First-principles data

r2SCAN predicts that Y2Se3 in #167 has an average volume per atom of 28.9 Å³/atom.
When HfGa2 (I41/amd) is measured, the volume is 17.36 Å³/atom (diffraction). rev-vdW-DF2 predicts that HfGa2 in #191 has an average volume per atom of 17.5 Å³/atom.
PBEsol predicts that Ag3TaSSe3 in #160 ((0001)-plane biaxial strain: -2.25%) has an average volume per atom of 27.3 Å³/atom.
BEEF-vdW predicts that Cs2CdSnI6 in #225 has an average volume per atom of 48.3 Å³/atom.
GFN1-xTB (tight binding) gives ordered PbSe0.5Te0.5 in #12 an average volume per atom of 27.8 Å³/atom.
PET-MAD-S 1.6 (machine-learned potential) gives Hg4BeS4Te in Imm2 an average volume per atom of 24.9 Å³/atom.
r2SCAN predicts that V2MoRu in #225 has an average volume per atom of 13.8 Å³/atom.
SevenNet-0 (machine-learned potential) predicts that Mg2Pb5Se2Te5 in #160 has an average volume per atom of 40.3 Å³/atom.
PBEsol predicts that AgCuCdSiSe4 in #82 has an average volume per atom of 23.4 Å³/atom.
MACE-MPA-0 (machine-learned potential) gives L12 Pt3Al (under uniaxial strain of -0.75% in the [111] direction) an average volume per atom of 15.0 Å³/atom.
HSE06 gives CdZn4S3Te2 in Imm2 an average volume per atom of 24.4 Å³/atom.
PET-OMAD-S (machine-learned potential) predicts that ordered MgSn0.5Si0.5N2 in #82 has an average volume per atom of 12.2 Å³/atom.
PET-OMAD-S (machine-learned potential) gives LaRh2GaGe in #107 an average volume per atom of 18.3 Å³/atom.
LDA predicts that Ni2AuIn in #123 has an average volume per atom of 13.8 Å³/atom.
In the lab, LiCo2Ge (Fm-3m) shows a volume of 11.41 Å³/atom (diffraction). r2SCAN predicts that LiCo2Ge in I4/mmm has an average volume per atom of 10.6 Å³/atom.
r2SCAN predicts that Zr2NbCo2 in #71 ((001)-plane biaxial strain: +1.2%) has an average volume per atom of 17.0 Å³/atom.